Simulation summary

Formula & Symmetry & Case & Functional & Volume per atom [Å^3/atom] & measured \\
\hline
ordered Ga0.5Al0.5P & P-4m2 & (100) biaxial strain, ε = -0.8% & RPBE+D3 & 20.6 & - \\
Hf2Zr3O10 & R-3m & +3% biaxial strain in the (0001) plane & SevenNet-l3i5 (machine-learned potential) & 11.5 & - \\
zinc tin nitride & Ima2 & - & SevenNet-l3i5 (machine-learned potential) & 17.4 & - \\
In6Se7 & P21/m & at 1 GPa & PBEsol & 24.6 & In6Se7 (P21) at ambient pressure: volume 25.55 Å³/atom (diffraction) \\
GaTlMg10 & C2 & (001) biaxial strain, ε = -3% & PBE & 22.0 & - \\
rock-salt gallium(III) arsenide & Fm-3m & - & GFN1-xTB (tight binding) & 19.6 & GaAs (F-43m): volume 22.59 Å³/atom (diffraction) \\
InBNAs & R3m & at 2 GPa & LDA & 14.1 & - \\
MnCd3As2I2 & P3m1 & - & PBEsol & 31.9 & - \\
fcc copper & - & - & r²SCAN+rVV10 & 11.3 & volume 11.81 Å³/atom (diffraction) \\
vacancy-ordered double perovskite Cs2SnCl6 & Fm-3m & - & MACE-MPA-0 (machine-learned potential) & 34.6 & volume 30.78 Å³/atom (diffraction) \\
SnZr2NbO8 & Amm2 & - & PBEsol & 11.3 & - \\
Re3B & Cmcm & under uniaxial strain of -1% in the [100] direction & r2SCAN & 12.3 & unstrained Re3B (Cmcm): volume 12.21 Å³/atom (diffraction) \\